* cubic double perovskite Ba2YNbO6: MACE-MPA-0 (machine-learned potential) cell volume per atom 15.7 Å³ per atom [expt.: volume = 14.99 Å³/atom (diffraction)]